Calculations on HfSeH2 (No. 160) with mBEEF yield a V/N of 11.8 Å^3/atom.
Calculations on K3Zn2F7 (I4/mmm) (+1.6% biaxial strain in the (100) plane) with r²SCAN yield a V/N of 14.7 Å^3/atom. Experimentally, unstrained K3Zn2F7 (I4/mmm) has a volume of 14.54 Å³/atom (diffraction).
Calculations on K4CuP2S8 (No. 2) with r2SCAN+rVV10 yield a V/N of 25.1 Å^3/atom.
Calculations on Pd3Au (No. 139) with SevenNet-0 (machine-learned potential) yield a V/N of 16.1 Å^3/atom.
Calculations on InGa3P3As (R3m) (-1% biaxial strain in the (0001) plane) with MS0 yield a V/N of 22.0 Å^3/atom.
Calculations on Zn3Ga2 (P-3m1) with PET-OMat-S (machine-learned potential) yield a V/N of 18.6 Å^3/atom.
Calculations on AsO (No. 2) with r2SCAN+D3(BJ) yield a V/N of 15.7 Å^3/atom.
Calculations on V2MoCr (No. 225) (+0.75% uniaxial strain along [110]) with MACE-MPA-0 (machine-learned potential) yield a V/N of 13.5 Å^3/atom.
Calculations on MgMo2O4 (No. 227) (at 12 GPa) with GGA-PBEsol yield a V/N of 10.4 Å^3/atom.
With r2SCAN+rVV10, we obtain for Mo3Co3Al2 (No. 155) (at 4 GPa) a V/N of 12.9 Å^3/atom.
Calculations on V2O (No. 164) with LAK yield a V/N of 10.8 Å^3/atom.
With r²SCAN, we obtain for V3N2 (No. 167) a V/N of 9.7 Å^3/atom.
Calculations on MgHfN2 (No. 166) (-1.5% uniaxial strain along [0001]) with r²SCAN yield a V/N of 11.0 Å^3/atom.
Calculations on Sc4Au6CuPd (No. 107) with SevenNet-0 (machine-learned potential) yield a V/N of 18.2 Å^3/atom.
With MACE-MPA-0 (machine-learned potential), we obtain for B4NP3 (No. 156) a V/N of 10.4 Å^3/atom.
With MACE-MPA-0 (machine-learned potential), we obtain for NiSbO2 (No. 20) (+3% uniaxial strain along [100]) (remark: doubtful: it relaxed to a cell whose proportions differ from the given one's by over 8%) a V/N of 16.3 Å^3/atom.
Calculations on TiSiC2 (R3m) (+2% biaxial strain in the (0001) plane) with DFT-LDA yield a V/N of 11.6 Å^3/atom.
With r²SCAN, we obtain for MoIn (P21/m) a V/N of 18.6 Å^3/atom.
With r²SCAN, we obtain for BeZnSe2 (P-4m2) (+1% uniaxial strain along [001]) a V/N of 20.0 Å^3/atom.
With HSE, we obtain for AuZn2AlTe4 (No. 121) a V/N of 29.5 Å^3/atom.
With PET-OMat-S+D3(BJ) (machine-learned potential), we obtain for BeZn3Se2Te2 (No. 25) a V/N of 23.7 Å^3/atom.
With rVV10, we obtain for LaHI2 (No. 160) a V/N of 30.2 Å^3/atom.
With r²SCAN, we obtain for Hf2Ta3VC6 (No. 164) a V/N of 11.2 Å^3/atom.
Calculations on Sr2SBr2 (No. 12) with r2SCAN+D3(BJ) yield a V/N of 32.5 Å^3/atom.
Calculations on LaRuRhP2 (I-4m2) with r²SCAN yield a V/N of 17.9 Å^3/atom.
With DFT-LDA, we obtain for fcc Ru a V/N of 13.1 Å^3/atom. Experimentally, Ru (P63/mmc) has a volume of 13.57 Å³/atom (diffraction).
With PET-OMat-S (machine-learned potential), we obtain for Fe5In (No. 164) a V/N of 13.1 Å^3/atom.
With PET-OMAD-S (machine-learned potential), we obtain for Ba2SrWO6 (R-3) a V/N of 15.6 Å^3/atom.
With DFT-LDA, we obtain for HfIr2Ga (No. 139) a V/N of 15.0 Å^3/atom.
Calculations on Sr4Br3Cl5 (No. 6) with GGA-PBEsol yield a V/N of 31.1 Å^3/atom.
Calculations on NbVO5 (Pmn21) (+1.6% biaxial strain in the (001) plane) with vdW-DF3-opt1 yield a V/N of 13.3 Å^3/atom.
Calculations on Ag4InGa3Sb4 (No. 6) with GGA-PBEsol yield a V/N of 21.3 Å^3/atom.